HSE run on rhombohedral Pb3SnO6 (R-3, No. 148), (11-20)-oriented surface, t_film = 8.9 Å (remark: doubtful: the cells may differ in a second way, such as a distortion that only some of them made, so their differences needn't come from the stated change) finished: calculated electronic band gap = 2.14 eV
DFT-LDA run on cubic TaIrCo4 (F-43m, No. 216) finished: mean density of states in a window of roughly ±0.4 eV centred on EF = 1.517 states/eV per atom, spin polarisation near the Fermi level = -42.21 %, maximum local spin moment = 1.100 μ_B
r²SCAN run on tetragonal ordered Ba0.5Sr0.25Ca0.25 (P4mm, No. 99) finished: mean density of states in a window of roughly ±0.2 eV centred on EF = 1.166 states/eV per atom, mean carrier speed at the Fermi energy = 2.195 10⁵ m/s
HSE run on InGa2AlSb4 (P-42m), neutral Al interstitial, 32-atom cell finished: calculated widest band gap in the vicinity of the Fermi level = 0.615 eV, calculated E_gap (HOMO-LUMO) = 0.000 eV
r²SCAN run on hexagonal La10In3Sb3 (P-62m, No. 189), neutral interstitial Sb, supercell size: 32 atoms finished: maximum atomic displacement in the host lattice = 0.201 Å
GGA-PBEsol run on monoclinic ordered Mg0.25Cd0.25Zn0.5Se (Cm, No. 8) finished: E_f = -0.77 eV per atom
r²SCAN run on hexagonal Zr2ZnN (P6_3/mmc, No. 194), B atom occupying a N lattice site, 12.5% B substitution finished: mean density of states in a window of roughly ±0.4 eV centred on EF = 0.521 states/eV per atom
r²SCAN run on orthorhombic BaMgSi (Pnma, No. 62) finished: mean atomic volume = 27.8 Å³/atom; vs lab value: BaMgSi (P4/nmm): volume = 27.88 Å³/atom (diffraction)
PET-MAD-S 1.6 (machine-learned potential) run on tetragonal Rb2NaHgF6 (I4/m, No. 87), (100)-oriented surface, t_film = 6.1 Å finished: surface energy per unit area = 0.41 J/m2
GGA-PBEsol run on cubic SrSiO3 (Pm-3m, No. 221), In atom occupying a Sr lattice site, substituted fraction x = 1/8 finished: net magnetic moment of the simulation cell (spin only) = 1 μ_B, maximum local spin moment = 0.434 μ_B
TM run on cubic CoFe (Pm-3m, No. 221), (110)-oriented surface, t_film = 4.0 Å finished: electron work function = 4.86 eV
GGA-PBEsol run on rhombohedral CaLa2ZrO6 (R-3, No. 148), (10-10)-oriented surface, t_film = 5.2 Å finished: surface energy per unit area = 1.06 J/m2
r²SCAN run on orthorhombic FePtPdNi5 (Pmmm, No. 47) finished: mean density of states in a window of roughly ±0.4 eV centred on EF = 0.883 states/eV per atom, spin polarisation near the Fermi level = -65.16 %, maximum local spin moment = 3.273 μ_B
r²SCAN run on Na4OI2 (I4/mmm) finished: mean atomic volume = 24.5 Å³/atom; vs lab value: volume = 25.03 Å³/atom (diffraction)
GGA-PBEsol run on tetragonal V3B2 (P4/mbm, No. 127), (101)-oriented surface, t_film = 7.9 Å finished: surface energy per unit area = 4.20 J/m2
MACE-MPA-0 (machine-learned potential) run on monoclinic PbGe4O9 (C2, No. 5), neutral H interstitial, pure-element reservoirs, 28-atom supercell finished: formation enthalpy = -0.54 eV
r²SCAN run on orthorhombic Zn3SSeTe (Imm2, No. 44), (100)-oriented surface, t_film = 4.0 Å finished: calculated electronic band gap = 2.36 eV
DFT-LDA run on monoclinic Bi2Sb2Ga2Te9 (C2/m, No. 12), two-dimensional structure, 2-layer-thick film (remark: doubtful: the gap is so narrow that the bands may be crossed or inverted) finished: calculated electronic band gap = 0.04 eV
r2SCAN+D3(BJ) run on monoclinic PdV2Te6 (C2/m, No. 12), two-dimensional structure, thickness 1 layer finished: average distance from each atom to its closest neighbor = 2.677 Å, thickness d from the bottommost to the topmost atom = 3.706 Å, unit cell dimension a = 3.670 Å, b-axis lattice constant = 19.60 Å
GGA-PBEsol run on tetragonal LuFe4Ge2 (P4_2/mnm, No. 136) finished: mean atomic volume = 13.3 Å³/atom
mBEEF run on A15 Mo3Si (Pm-3n), Pb substituting for Mo, 1 in 24 (remark: doubtful: the average over energy may be far from the value at the Fermi level itself, and can even change the other way) finished: mean density of states in a window of roughly ±0.4 eV centred on EF = 0.519 states/eV per atom
r²SCAN run on In2SiO5 (P-1), Mg substituting for In (site 4 of 4), 1 in 8 finished: substitution energy = -0.06 eV
GGA-PBEsol run on BaRu2BP (I4mm) finished: elastic stiffness c33 = 108.2 GPa, elastic stiffness c44 = 29.79 GPa, Hill-averaged Poisson ratio = 0.266, longitudinal wave speed cL in a polycrystal = 4.875 km/s, polycrystalline shear wave velocity = 2.752 km/s, elastic-constant Debye temperature TD = 346.3 K
r2SCAN+rVV10 run on monoclinic Tl2ReBr6 (C2/m, No. 12) (remark: not the ground state) finished: mean interlayer d-spacing = 6.059 Å
HSE run on tetragonal Mg2TiO4, Sb atom occupying a Mg lattice site (4-fold site), substituted fraction x = 1/8 finished: substitution energy = 6.20 eV
GGA-PBEsol run on rhombohedral Fe2CoNi (R3m, No. 160), (11-20)-oriented surface, t_film = 6.2 Å finished: net magnetization = 1.96 μB/atom
GGA-PBEsol run on hexagonal Ti3Ir2Ge3 (P-62m, No. 189), (10-10)-oriented surface, t_film = 6.1 Å finished: mean density of states in a window of roughly ±0.2 eV centred on EF = 0.808 states/eV per atom
GGA-PBEsol run on tetragonal Ga2S2Te (I4_1md, No. 109) finished: elastic stiffness c44 = 21.44 GPa, Hill-averaged Poisson ratio = 0.209, longitudinal wave speed cL in a polycrystal = 3.519 km/s, polycrystalline shear wave velocity = 2.133 km/s, elastic-constant Debye temperature TD = 239.7 K
r²SCAN run on Zr2Ni2GaSb (Fdd2), Sc substituting for Zr, 1 in 8 finished: unit cell dimension a = 8.505 Å, b-axis lattice constant = 8.481 Å, unit cell dimension c = 12.00 Å, ⟨dNN⟩ (dopant site, 10-fold coordination) = 2.844 Å, atomic volume change ΔΩ/Ω0 = 0.191 %
GGA-PBEsol run on Sc7TaAg4Zn4 (C2/m), far pair finished: mean density of states in a window of roughly ±0.4 eV centred on EF = 0.902 states/eV per atom, pair interaction energy (negative = attractive) = -0.008 eV
r²SCAN run on MoNi5 (Cmmm), (100) surface, 5.3 Å film finished: surface energy per unit area = 2.72 J/m2
HSE06+D3 run on monoclinic Sb2SeTe2 (P2_1/m, No. 11) finished: calculated smallest direct gap = 0.596 eV; vs lab value: Sb2SeTe2 (alloy, R-3m): band gap = 0.42 eV (98 K, FTIR)